Computed values

α-cristobalite silica (P4₁2₁2) / PET-MAD-S 1.6+D3(BJ) (machine-learned potential) / volume: 14 Å³/atom [expt.: volume = 14.40 Å³/atom (338 K, diffraction)]
ZrSn2S6 (C2/m), -1.5% biaxial strain in the (001) plane / rev-vdW-DF2 / volume: 23 Å³/atom
trigonal ordered MoS₀.₅SeTe₀.₅ (P3m1), ordered P3m1 structure with 27% unlike-atom pairs / rev-vdW-DF2 / volume: 21 Å³/atom
cubic Si₄GeC₃ (P4̄3m), ε_[111] = -1%, uniaxial / PW91 / volume: 13 Å³/atom